Computed values

Crystal  Space group  Case  experiment  Method  Remark  Result
orthorhombic PdVCa  Pbcm, orthorhombic  -  -  DFT (PBE)  -  mean atomic volume 21.1 Å³ per atom
T-La2CuO4  I4/mmm  -  -  DFT (PBEsol)  -  near-Fermi-level density of states (DOS, window half-width ≈ 0.2 eV) 0.168 states/eV per atom
orthorhombic NbTiSi4  F222, orthorhombic  -2.4% biaxial strain in the (010) plane  -  DFT (PBE)  -  near-Fermi-level density of states (DOS, window half-width ≈ 0.2 eV) 0.262 states/eV per atom; E(ε) − E(0) 26.45 meV/atom; mean in-plane stress σ∥ (positive = tensile) -12.62 GPa
trigonal Ta2Zn2Co2O9  P-3c1, trigonal  -  -  DFT (r2SCAN)  -  magnetization M 0.00 μB/atom
hexagonal In2Ni3Pd  P-6m2, hexagonal  -1.5% biaxial strain in the (0001) plane, other dimensions held  -  PET-OMat-S (machine-learned potential)  -  E(ε) − E(0) 7.202 meV/atom; mean in-plane stress σ∥ (positive = tensile) -4.831 GPa
FeVO4  Cmcm  +1.5% shear strain between [010] and [001]  unstrained FeVO4 (P-1): ordered moment = 4.51 μB (for Fe, the largest of three sites, along the ellipse's major axis, at 2 K, by neutron diffraction)  DFT (PBEsol)  -  highest spin magnetic moment among all atomic sites 3.849 μ_B; E(ε) − E(0) 0.520 meV/atom; shear stress τ 0.940 GPa
rhombohedral GaAlBi2O6  R3, rhombohedral  -  -  DFT (PBEsol)  -  calculated bandgap energy 2.91 eV
InGaZnO4  R3m  +1.2% biaxial strain in the (0001) plane  -  SevenNet-l3i5 (machine-learned potential)  -  E(ε) − E(0) 2.532 meV/atom; mean in-plane stress σ∥ (positive = tensile) 2.709 GPa
SnC3Si  R3m  -  -  DFT-LDA  -  electron effective mass 0.21 m_0
monoclinic GeSi5N8  Pm, monoclinic  -2.25% biaxial strain in the (100) plane, other dimensions held  -  HSE06@PBE  -  calculated bandgap energy 5.99 eV
IrPtGe2  Pmn21  +1.6% biaxial strain in the (001) plane  -  DFT (r2SCAN)  -  length of lattice vector a 3.741 Å; b lattice parameter 5.640 Å; unit cell dimension c 6.138 Å; crystal density 13.66 g/cm3; mean nearest-neighbour (NN) spacing 2.479 Å; shortest bond length from Ir to its first coordination sphere 2.493 Å
layered hexagonal AlN  P63/mmc, hexagonal  -2.4% uniaxial strain along [0001]  unstrained AlN (P63mc): electronic permittivity = 4.6, refractive index = 2.15 (infrared)  DFT (PBEsol)  -  mean high-frequency relative permittivity 4.638; zero-frequency electronic refractive index (directional average) 2.154; linear birefringence (e-ray index minus o-ray index) 0.076
cubic SnCs2I6  Fm-3m, cubic  -  volume = 43.67 Å³/atom (293 K, diffraction)  DFT (PBEsol)  -  mean atomic volume 42.8 Å³ per atom
HfTaNbVO8  Cmm2  -  -  BLYP  -  calculated bandgap energy 0.00 eV
trigonal VMoS3Te  P3m1, trigonal  +1.2% biaxial strain in the (0001) plane  -  DFT-LDA  -  magnetization M 0.02 μB/atom
orthorhombic Mo3W2Nb  Cmm2, orthorhombic  -  -  DFT (r2SCAN)  -  mean atomic volume 16.1 Å³ per atom
Ti2S2Se  -  nanosheet  -  hybrid DFT (HSE06)  doubtful: this k-mesh is coarse for a metal  electron work function 4.43 eV
rock-salt MgO  -  -2.4% biaxial strain in the (001) plane, other dimensions held  -  DFT (PBE)  -  direction-averaged hole mass mh (harmonic mean) 0.992 m_0; E(ε) − E(0) 14.28 meV/atom; mean in-plane stress σ∥ (positive = tensile) -10.30 GPa
monoclinic PtSnS2Se2  Pm, monoclinic  -  -  PBE+D3(BJ)  doubtful: the gap is so narrow that the bands may be inverted  direction-averaged hole mass mh (harmonic mean) 0.304 m_0
trigonal NbTi2N3  P-3m1, trigonal  -1.5% uniaxial strain along [0001]  -  BLYP  -  near-Fermi-level density of states (DOS, window half-width ≈ 0.2 eV) 0.489 states/eV per atom; E(ε) − E(0) 2.422 meV/atom; longitudinal stress in uniaxial tension (+) or compression (−) -4.855 GPa
half-Heusler MgNiBi  F-43m  -  -  DFT (PBEsol)  -  formation energy from the elements -0.24 eV/atom
tetragonal AlRuLa2O6  I4/m, tetragonal  -  -  DFT (PBE)  -  mean atomic volume 11.9 Å³ per atom
cubic NiVSi  F-43m, cubic  -  -  DFT (r2SCAN)  -  magnetization M 0.33 μB/atom
hexagonal SnNbS4  P-6m2, hexagonal  -  -  r²SCAN+D3(BJ)  -  crystal density 4.479 g/cm3; mean nearest-neighbour (NN) spacing 2.536 Å; length of lattice vector a 3.453 Å; unit cell dimension c 12.20 Å; Nb-site bond length averaged over the 6 nearest neighbours 2.505 Å
MnP-type NiSi  Pnma, orthorhombic  at 4 GPa  NiSi (Pnma) at ambient pressure: melting point = 1251 K (polycrystal, DTA)  DFT (r2SCAN)  -  near-Fermi-level density of states (DOS, window half-width ≈ 0.2 eV) 0.250 states/eV per atom; melting temperature 1344 K
tetragonal Ti3SrO6  P4/mmm, tetragonal  -  -  DFT (PBEsol)  -  mean atomic volume 11.3 Å³ per atom
MoS2  -  nanosheet, -1.5% uniaxial strain along a shortest lattice vector  -  DFT (r2SCAN)  -  electron affinity 4.29 eV
orthorhombic Cu2TaZr  Pmma, orthorhombic  -  -  PET-OMat-S (machine-learned potential)  -  mean atomic volume 16.3 Å³ per atom
tetragonal TiGeO4  P-421m, tetragonal  on the lattice of HfGeO4  -  DFT (PBEsol)  -  direction-averaged hole mass mh (harmonic mean) 1.749 m_0
La2PbZrO6  R32  -  -  DFT (PBE)  -  direction-averaged hole mass mh (harmonic mean) 2.011 m_0
trigonal Zn2MgO3  P3m1, trigonal  -1% biaxial strain in the (0001) plane  -  CHGNet 0.3.0 (machine-learned potential)  without LO-TO splitting  highest-frequency Γ mode without LO–TO splitting 572 cm-1
BaSrW2O8  I-4  -  -  DFT (PBE)  doubtful  electron effective mass 2.10 m_0